ruthenium oxide (Pa-3, no. 205); AM05; calculated band gap: 0.0 eV; vs lab value: RuO2 (P42/mnm): band gap 0 eV (a metal, no gap)
CaY2Ru(110) (P4/mmm, no. 123), 12.0 Å film; OFR2; calculated band gap: 0.0 eV
MgYHgTl (F-43m, no. 216); HSE06; calculated band gap: 0.0 eV
IrZn2Ge (P63/mmc); PBEsol; calculated band gap: 0.0 eV